DFT results

With PET-OMAD-S (machine-learned potential), we obtain for zinc-blende Sn0.5Ge0.5 a volume of 29 Å³/atom.
Calculations on TlSe-type thallium indium diselenide with DFT (PBEsol) yield a volume of 27 Å³/atom. Experimentally, TlInSe2 (I4/mcm) has a volume of 27.77 Å³/atom (diffraction).
Calculations on ordered InP0.5As0.5 (P3m1, no. 156) with PET-MAD-S 1.6 (machine-learned potential) yield a volume of 27 Å³/atom.
Calculations on NaCl-type terbium monotelluride with DFT (PBEsol) (remark: doubtful: the cell may not be fully relaxed) yield a volume of 29 Å³/atom. As measured, it has a volume of 28.40 Å³/atom (diffraction).
Calculations on ordered In0.5Ga0.25Al0.25Sb0.375As0.625 (Cm, no. 8) with vdW-DF-C09 yield a volume of 28 Å³/atom.
Calculations on AgCuAl (R3m, no. 160) with PET-MAD-S 1.6 (machine-learned potential) yield a volume of 15 Å³/atom.
Calculations on ordered Hf0.5Zr0.5NCl (R3m, no. 160) with SevenNet-l3i5+D3(BJ) (machine-learned potential) yield a volume of 17 Å³/atom.
Calculations on Sb2S3 (antimony(III) sulfide) (R-3m, no. 166) with optB88-vdW yield a volume of 25 Å³/atom. Measurements on Sb2S3 (Pnma) find a volume of 24.41 Å³/atom (diffraction).
With GFN1-xTB (tight binding), we obtain for ordered Si0.625Ge0.375 (P-43m, no. 215) a volume of 23 Å³/atom.
Calculations on CdMnO2 (Cm) with PET-OMat-S (machine-learned potential) yield a volume of 16 Å³/atom.
Calculations on w-indium(III) nitride with MACE-MPA-0+D3(BJ) (machine-learned potential) yield a volume of 16 Å³/atom. Experiment gives it a volume of 15.39 Å³/atom (diffraction).
With DFT (PBEsol), we obtain for PtPdGeSi (Pmc21, no. 26) a volume of 15 Å³/atom.
With PET-OMat-S (machine-learned potential), we obtain for NiBiP (Pca21, no. 29) a volume of 19 Å³/atom.
Calculations on beta-quartz germanium oxide with r2SCAN meta-GGA yield a volume of 16 Å³/atom. As measured, GeO2 (P42/mnm) has a volume of 9.20 Å³/atom (diffraction).
With r2SCAN meta-GGA, we obtain for Ag2CuSn (P21/m) a volume of 17 Å³/atom.
Calculations on Sr2ZrTiO6 (P4/mmm) with rigid-ion Morse (force field) yield a volume of 13 Å³/atom.
Calculations on cinnabar cadmium telluride with Stillinger-Weber (force field) yield a volume of 32 Å³/atom. Experimentally, CdTe (F-43m) has a volume of 34.01 Å³/atom (diffraction).
With DFT (PBE), we obtain for ordered In0.5Ga0.5As0.25P0.75 (Pm, no. 6) a volume of 24 Å³/atom.
Calculations on PtNiGeSi (Pmn21, no. 31) with DFT (PBEsol) yield a volume of 14 Å³/atom.
Calculations on ordered Cd0.5Hg0.5IrO3 (Amm2, no. 38) with MACE-MPA-0 (machine-learned potential) yield a volume of 12 Å³/atom.
Calculations on Mn3AlC (Pm-3m) with DFT (PBE) yield a volume of 11 Å³/atom.
Calculations on PtSn4 (Ccce, no. 68) with SevenNet-0 (machine-learned potential) yield a volume of 25 Å³/atom. Experimentally, it has a volume of 23.39 Å³/atom (diffraction).
Calculations on ordered SnS1.5Te0.25Se0.25 (Pm, no. 6) with PET-OMAD-S+D3(BJ) (machine-learned potential) yield a volume of 22 Å³/atom.
With DFT-LDA, we obtain for Se2S (P1) a volume of 22 Å³/atom.
With PET-OMat-S (machine-learned potential), we obtain for Fe3NiP2 (Pmn21, no. 31) a volume of 11 Å³/atom.
Calculations on SnS2 (P42/nmc) with r2SCAN+D3(BJ)-ATM yield a volume of 26 Å³/atom.
Calculations on ordered In0.75Al0.25Sb0.125As0.875 (Amm2, no. 38) with MACE-MPA-0 (machine-learned potential) yield a volume of 29 Å³/atom.
With DFT (PBEsol), we obtain for SnTiO4 (P312, no. 149) a volume of 25 Å³/atom.
With PBE+D3(BJ), we obtain for InSb3Te6 (Pm) a volume of 31 Å³/atom.
Calculations on Na3LiAgCl3Br2 (Imm2, no. 44) with PET-MAD-S 1.6 (machine-learned potential) yield a volume of 22 Å³/atom.
With DFT (PBEsol), we obtain for rock-salt silver monofluoride (Fm-3m, no. 225) a volume of 15 Å³/atom. Measurements on AgF (Fm-3m) find a volume of 14.89 Å³/atom (diffraction).
With PET-OMat-S (machine-learned potential), we obtain for antiperovskite Sc3SnC a volume of 19 Å³/atom.